{"formula": "CaGdPTe", "sg": "R3m, No. 160", "xc": "r2SCAN", "volume [Å³ per atom]": 27.8}
{"formula": "Ga3Al5PAs7", "sg": "R3m, No. 160", "case": "at a pressure of 3 GPa", "xc": "PET-OMat-S (machine-learned potential)", "volume [Å³ per atom]": 22.3}
{"formula": "CuNiAl12", "sg": "R-3, No. 148", "xc": "PBEsol", "volume [Å³ per atom]": 15.1}
{"formula": "Rb2NaTa3Se9", "sg": "P-3m1, No. 164", "xc": "PBEsol", "volume [Å³ per atom]": 25.7}
{"formula": "Mo3Pt2Cu3", "sg": "R32, No. 155", "xc": "r2SCAN+rVV10", "volume [Å³ per atom]": 14.3}
{"formula": "CsICl6", "sg": "R-3, No. 148", "xc": "PBEsol+D3(BJ)", "volume [Å³ per atom]": 27.9}
{"formula": "GeCl2F", "sg": "I4/mmm", "xc": "MS-PBEl", "volume [Å³ per atom]": 24.9}
{"formula": "CaAuGa6", "sg": "P4/mmm, No. 123", "case": "(001) in-plane biaxial strain of -1.5%", "xc": "MACE-MPA-0 (machine-learned potential)", "volume [Å³ per atom]": 20.3}
{"formula": "WCo2Pt", "sg": "I4/mmm, No. 139", "case": "at a pressure of 5 GPa", "xc": "PET-OMat-S (machine-learned potential)", "volume [Å³ per atom]": 12.8}
{"formula": "Hg5Sn2S7", "sg": "C2/m, No. 12", "case": "at a pressure of 2 GPa", "xc": "PBEsol", "volume [Å³ per atom]": 20.5}
{"formula": "TiPtPb", "sg": "F-43m, No. 216", "xc": "vdW-DF3-opt2", "volume [Å³ per atom]": 20.7}
{"formula": "Ag3In2", "sg": "Fddd, No. 70", "xc": "PBEsol", "volume [Å³ per atom]": 19.4}
{"formula": "lead metastannate (PbSnO3)", "sg": "R-3, No. 148", "case": "at a pressure of 10 GPa", "xc": "PBEsol", "volume [Å³ per atom]": 14.2, "experimental value": "PbSnO3 (Fd-3m) at ambient pressure: volume 15.39 Å³/atom (diffraction)"}
{"formula": "Au3AgIn3Sb2", "sg": "C2221, No. 20", "xc": "PET-OMAD-S (machine-learned potential)", "volume [Å³ per atom]": 23.4}
{"formula": "SrPdCu4", "sg": "P-6m2, No. 187", "case": "(0001) in-plane biaxial strain of -0.75%", "xc": "PET-MAD-S 1.6 (machine-learned potential)", "volume [Å³ per atom]": 16.0}
{"formula": "Hf4Pt4InGaSb2", "sg": "I-4", "xc": "PET-OMat-S (machine-learned potential)", "volume [Å³ per atom]": 21.2}
{"formula": "Ta2TiMoSi4", "sg": "Pmm2", "xc": "r2SCAN", "volume [Å³ per atom]": 15.3}
{"formula": "C5H9Br4Hg2NO2", "sg": "P1, No. 1", "xc": "r2SCAN+D3(BJ)", "volume [Å³ per atom]": 14.5}
{"formula": "CsNa2As", "sg": "R3m, No. 160", "xc": "PBEsol", "volume [Å³ per atom]": 36.1}
{"formula": "MoCo", "sg": "R-3m, No. 166", "xc": "N12", "remark": "not the ground state", "volume [Å³ per atom]": 12.9}
{"formula": "GaSiSbN4", "sg": "R3, No. 146", "xc": "TM", "remark": "doubtful: the cell isn't fully relaxed", "volume [Å³ per atom]": 17.1}
{"formula": "ordered Zr0.5Ti0.5Te2", "sg": "P2/m, No. 10", "case": "(100) in-plane biaxial strain of -1.2%", "xc": "r2SCAN+D3(BJ)", "volume [Å³ per atom]": 28.3}
{"formula": "V2SiP2S2", "sg": "P-6m2, No. 187", "xc": "PBEsol", "volume [Å³ per atom]": 16.0}
{"formula": "NiTi2Te4", "sg": "C2/m, No. 12", "xc": "r2SCAN", "volume [Å³ per atom]": 23.0}
{"formula": "Ta2NbRu3", "sg": "P4/mmm", "xc": "PET-OMAD-S (machine-learned potential)", "volume [Å³ per atom]": 15.6}
{"formula": "Ir3Si4", "sg": "C2/m, No. 12", "xc": "SevenNet-l3i5 (machine-learned potential)", "volume [Å³ per atom]": 15.5}
{"formula": "Cu2InGaS4", "sg": "I-42m, No. 121", "case": "at a pressure of 6 GPa", "xc": "PET-OMAD-S (machine-learned potential)", "volume [Å³ per atom]": 18.2}
{"formula": "CsRb3Pd2H8", "sg": "P-4, No. 81", "case": "at a pressure of 2 GPa", "xc": "r2SCAN", "volume [Å³ per atom]": 19.6}
{"formula": "ZnInPO", "sg": "Pmc21, No. 26", "case": "under uniaxial strain of -1.5% in the [100] direction", "xc": "r2SCAN", "volume [Å³ per atom]": 17.7}
{"formula": "Sc2Al3SiGe", "sg": "P-1, No. 2", "case": "(001) in-plane biaxial strain of +3%", "xc": "PBEsol", "volume [Å³ per atom]": 17.8}
{"formula": "C10H12O8", "sg": "P-1, No. 2", "case": "at a pressure of 4.5 GPa", "xc": "HSE06+D3(BJ)", "volume [Å³ per atom]": 8.0, "experimental value": "C10H12O8 (P-1) at ambient pressure: volume 9.93 Å³/atom (295 K, diffraction)"}
{"formula": "UCoSb", "sg": "F-43m, No. 216", "xc": "LDA", "remark": "doubtful: the cell isn't fully relaxed", "volume [Å³ per atom]": 19.5}